Calculated properties

crystal & symmetry & system & experimental value & functional & V/N [A^3/atom] \\
\hline
cubic Li₂AgSn & #225 & - & volume = 17.68 Å³/atom (diffraction) & RPBE & 18.1 \\
Zr4AgCu & C2/m & +0.75% uniaxial strain along [010] & - & PET-OMAD-S (machine-learned potential) & 19.7 \\
monoclinic AuSbS₂ & #12 & external pressure of 1 GPa & - & PBE & 21.5 \\
tetragonal PdO & - & - & volume = 12.23 Å³/atom (diffraction) & PET-MAD-S 1.6+D3(BJ) (machine-learned potential) & 12.4 \\
ZnIn2GeO6 & P-6m2 & - & - & PBE & 12.6 \\
TaNbC & P-3m1 & - & - & MACE-MPA-0 (machine-learned potential) & 13.9 \\
tetragonal NbH & #139 & +0.75% biaxial strain parallel to (001) & - & r2SCAN & 10.1 \\
tetragonal Ba₃RhTaO₇ & #107 & - & - & PBEsol & 14.7 \\
B1 SrS & - & external pressure of 1.5 GPa & SrS (Fm-3m) at ambient pressure: volume = 27.27 Å³/atom (diffraction) & PET-OMat-S (machine-learned potential) & 27.1 \\
Sn3Si7 & Imm2 & - & - & PBE & 24.7 \\
tetragonal BaTi₂SnS₆ & #123 & - & - & PET-OMat-S (machine-learned potential) & 22.1 \\
cotunnite-type CaH2 & Pnma & - & volume = 11.98 Å³/atom (diffraction) & r2SCAN & 11.8 \\
rhombohedral W₃Mo₃Co₇ & #160 & - & - & PET-OMat-S (machine-learned potential) & 12.7 \\
NbN & Fm-3m & - & volume = 10.47 Å³/atom (diffraction) & PBE & 10.8 \\
trigonal Al₂InGaO₆ & #164 & - & - & PBEsol & 10.3 \\
orthorhombic BaNiBi & #62 & - & - & PBE & 26.9 \\